Computed values

zirconium(IV) silicate (ZrSiO₄) (P2₁/c, no. 14)
functional: HSE06@PBE
computed smallest valence-to-conduction band gap at the same k-point: 4.717 eV

SnSi₃CGe₃ (Cm, no. 8)
functional: HSE06@PBE
remark: doubtful: the step to a band edge, which was taken from another method's bands, may not hold here
computed smallest valence-to-conduction band gap at the same k-point: 0.502 eV

Cd₂HgS₃ (Imm2, no. 44), -1.5% biaxial strain parallel to (001)
functional: PBE
computed smallest valence-to-conduction band gap at the same k-point: 0.595 eV

tetragonal lead(II) titanate (P4mm, no. 99), +3% strain applied along the [100] axis
functional: r2SCAN
computed smallest valence-to-conduction band gap at the same k-point: 3.253 eV

wurtzite ZnS (P63mc)
functional: HSE06@PBE
computed smallest valence-to-conduction band gap at the same k-point: 3.219 eV
measured: band gap 3.91 eV (2H, 2 K, gap at Gamma)

Cs₂InBiBrCl₅ (I4mm, no. 107), -1.5% strain applied along the [001] axis
functional: PBE0@PBE
computed smallest valence-to-conduction band gap at the same k-point: 2.454 eV

ZrSSe, ultrathin sheet, ε_biax = -1.6% in plane
functional: WC
computed smallest valence-to-conduction band gap at the same k-point: 1.149 eV

PbSi₅C₅Sn (P3, no. 143)
functional: LDA
computed smallest valence-to-conduction band gap at the same k-point: 1.453 eV

Ge₂SSe (P2₁/m, no. 11), +1.5% shear deformation between [100] and [010]
functional: HSE06@PBE
remark: doubtful: the step to a band edge, which was taken from another method's bands, may not hold here
computed smallest valence-to-conduction band gap at the same k-point: 1.599 eV
measured: unstrained Ge2SSe (alloy, Pnma): smallest direct gap 1.38 eV (polarised absorption and photoreflectance)

Ba₃Ti₂SnO₉ (Cmm2, no. 35), +2.4% strain applied along the [010] axis
functional: LAK
computed smallest valence-to-conduction band gap at the same k-point: 3.006 eV

TiSe₂O₆ (P2₁/c, no. 14)
functional: LDA
computed smallest valence-to-conduction band gap at the same k-point: 2.395 eV

sodium monoxide (Na₂O) (Fm3̄m, no. 225), +1.2% strain applied along the [111] axis
functional: LDA
computed smallest valence-to-conduction band gap at the same k-point: 2.167 eV

orthorhombic La₂TiO₅, +2% biaxial strain parallel to (010)
functional: r2SCAN0
computed smallest valence-to-conduction band gap at the same k-point: 6.332 eV

GaAl₂As₃ (P3m1, no. 156), +1.5% biaxial strain parallel to (0001)
functional: PBEsol
computed smallest valence-to-conduction band gap at the same k-point: 0.766 eV

Sb₂Se₂Te (R3̄m, no. 166)
functional: GLLB-SC
computed smallest valence-to-conduction band gap at the same k-point: 0.492 eV

SnWO₅ (Pmc2₁, no. 26)
functional: PBE+U
computed smallest valence-to-conduction band gap at the same k-point: 1.384 eV

MgZn₂Te₃ (Imm2, no. 44), +1% biaxial strain parallel to (001)
functional: mBJ
computed smallest valence-to-conduction band gap at the same k-point: 2.593 eV

Ca₂ZrTiO₆ (P4mm, no. 99)
functional: PBE
computed smallest valence-to-conduction band gap at the same k-point: 3.049 eV

MgCdF₄ (Cmmm, no. 65), +0.5% biaxial strain parallel to (001)
functional: HSE06@PBE
computed smallest valence-to-conduction band gap at the same k-point: 6.500 eV

cubic LaAlO3 (Pm-3m), +0.75% shear strain between [110] and [001]
functional: PBEsol+SOC
computed smallest valence-to-conduction band gap at the same k-point: 3.423 eV
measured: unstrained LaAlO3 (R-3c): band gap 5.6 eV (single crystal, optical measurement)

GaInAl₂N₄ (P2/m, no. 10)
functional: r2SCAN
computed smallest valence-to-conduction band gap at the same k-point: 2.168 eV

GaAlN₂ (P3m1, no. 156), +2% biaxial strain parallel to (0001)
functional: HSE06@PBE
computed smallest valence-to-conduction band gap at the same k-point: 3.685 eV

BST 50/50 (BaSrTi₂O₆) (Fm3̄m, no. 225), -3% strain applied along the [111] axis
functional: SCAN
computed smallest valence-to-conduction band gap at the same k-point: 2.072 eV
measured: BaSrTi2O6 (alloy, Pm-3m): smallest direct gap 3.96 eV (film, optical transmittance)

Al₅PAs₄ (R3m, no. 160)
functional: PBEsol
computed smallest valence-to-conduction band gap at the same k-point: 1.972 eV